Simulation summary

formula, symmetry, case, method, remark, result, experiment
BaMgC2O6, R-3m, started as R32, MACE-MPA-0 (machine-learned potential), -, energy of formation -2.3 eV/atom, "formation enthalpy -2351 kJ/mol, or -2.437 eV/atom (powder, 298.15 K, temperature dependence of the solubility product)"
ferroelectric LiTaO3, -, -, DFT (LDA), -, lowest optical phonon at the zone centre (negative if imaginary) 146.2 cm⁻¹, -
RbSnBr3, Pm-3m, -1% biaxial strain in the (111) plane, DFT-PBE, -, mean electron mass 0.12 m_e, -
Li2TaNbO6, R-3, at 6 GPa, SevenNet-0 (machine-learned potential), -, volume 11 Å³/atom, -
klockmannite CuSe, No. 194, "+1.5% (0001) biaxial strain, out-of-plane dimension fixed", MACE-MPA-0 (machine-learned potential), -, "energy relative to the unstrained cell 4.864 meV/atom; mean in-plane stress, positive in tension 2.432 GPa", -
PtNiGe, No. 119, "(001) biaxial strain, ε = -1.5%", DFT-PBE, -, strain normal to the (001) plane 2.356 %, -
Zn6SeS2Te3, P31m, -, DFT-PBEsol, -, elastic constant C13 33.87 GPa; elastic constant C33 117.1 GPa; elastic constant C44 21.65 GPa; Poisson's ratio (Hill average) 0.304; longitudinal speed of sound in a polycrystal 4.205 km/s; transverse speed of sound in a polycrystal 2.232 km/s, -
GeSiN2O, No. 9, uniaxial [010] strain of -2%, MACE-MPA-0+D3(BJ) (machine-learned potential), -, "energy relative to the unstrained cell 2.382 meV/atom; uniaxial stress, positive in tension -2.914 GPa", -
PbFCl-type CaFI, -, -, DFT-PBEsol, -, density 4.338 g/cm³; mean distance to the nearest neighbour 2.649 Å; lattice constant a 3.966 Å; lattice constant c 9.053 Å; mean distance from the I site to its 13 nearest neighbours 3.621 Å, -
In, No. 139, "(001) biaxial strain, ε = +3.6%", DFT-PBE, -, density 6.861 g/cm³; mean distance to the nearest neighbour 3.335 Å; strain normal to the (001) plane -5.838 %, unstrained In (I4/mmm): density 7.289 g/cm³ (293 K)
Cd6Zn2S3Se5, No. 160, -, DFT-PBE, doubtful: it includes the strain energy of another functional's geometry, energy of formation -0.4 eV/atom, -
InGa2AlP4, No. 6, -, GFN1-xTB (tight binding), -, volume 23 Å³/atom, -
WMoS2Se2, No. 187, "(0001) biaxial strain, ε = -4.5%", PET-OMAD-S+D3(BJ) (machine-learned potential), -, volume 16 Å³/atom, -
Ti3VO8, No. 8, "(001) biaxial strain, ε = -1%", DFT-PBEsol, -, "largest spin moment on one atom 0.605 μB; energy relative to the unstrained cell 2.593 meV/atom; mean in-plane stress, positive in tension -3.440 GPa", -
Co4B3, C2/c, -, DFT-PBEsol, -, lattice constant a 6.241 Å; lattice constant b 4.844 Å; lattice constant c 7.567 Å; density 7.925 g/cm³; mean distance to the nearest neighbour 1.946 Å; β of the conventional cell 100.8 °, -
Ca2CuO2Cl2, No. 139, -, PBE+D3(BJ), -, density of states within about 0.2 eV of the Fermi level 0.126 states/eV per atom, -
CaAgP, No. 189, uniaxial [0001] strain of +1%, DFT-PBE, -, mean transverse strain -0.262 %, -
SnPbO3, Amm2, -2.4% biaxial strain in the (001) plane, DFT (LDA), -, longest distance from O to its first shell of neighbours 2.081 Å; strain normal to the (001) plane 2.046 %, -
K2BrI, No. 123, -, PET-MAD-S 1.6 (machine-learned potential), -, lowest optical phonon at the zone centre (negative if imaginary) 41.04 cm⁻¹, -
CoCu, P63/mmc, +1.6% uniaxial strain along [1-100], DFT-PBEsol, -, mean transverse strain -0.495 %, -
GeSnBr4, No. 129, -, HSE06@PBE, -, computed band gap 2.0 eV, -
Al4P2AsSb, No. 25, -, DFT-PBE, -, computed band gap 0.5 eV, -
MnP-type PtGe, No. 62, -, DFT-PBE, -, density of states within about 0.2 eV of the Fermi level 0.254 states/eV per atom, -
PdNiGeSi, No. 31, "+1% (100) biaxial strain, out-of-plane dimension fixed", DFT-PBE, -, mean distance to the nearest neighbour 2.421 Å; shortest distance from Pd to its first shell of neighbours 2.475 Å; longest distance from Pd to its first shell of neighbours 2.865 Å, -
Ga2TeSe, No. 187, at 8 GPa, DFT (LDA), -, computed band gap 0.0 eV, "GaTe0.5Se0.5 (alloy, monoclinic, C2/m): band gap 1.8 eV (nanostructure, photoluminescence)"
Ga8Te3Se3S2, No. 156, -, vdW-DF-cx, doubtful: the gap is so narrow that the bands may be inverted, hole mass (harmonic mean over directions) 0.191 m_e, -
Mg2CdZnO4, No. 99, -, DFT-PBEsol, without LO-TO splitting, top optical phonon 566 cm-1, -
Ta2Nb3C5, No. 166, -, DFT-r2SCAN, -, density of states within about 0.2 eV of the Fermi level 0.357 states/eV per atom, -
Fe3CoPt8, No. 10, -, PET-OMat-S (machine-learned potential), not the ground state, volume 15 Å³/atom, -
Ca4P2O, No. 139, "+2.25% (110) biaxial strain, out-of-plane dimension fixed", rev-vdW-DF2, -, computed band gap 1.4 eV, -
WMoSe4, No. 187, "-2.25% [0001] uniaxial strain, lateral dimensions fixed", PBE+D3(BJ), -, mean distance to the nearest neighbour 2.528 Å; shortest distance from Mo to its first shell of neighbours 2.524 Å; longest distance from Mo to its first shell of neighbours 2.524 Å, -
HfGeO4, No. 65, "(001) biaxial strain, ε = -1.5%", DFT (LDA), without LO-TO splitting, top optical phonon 852 cm-1, -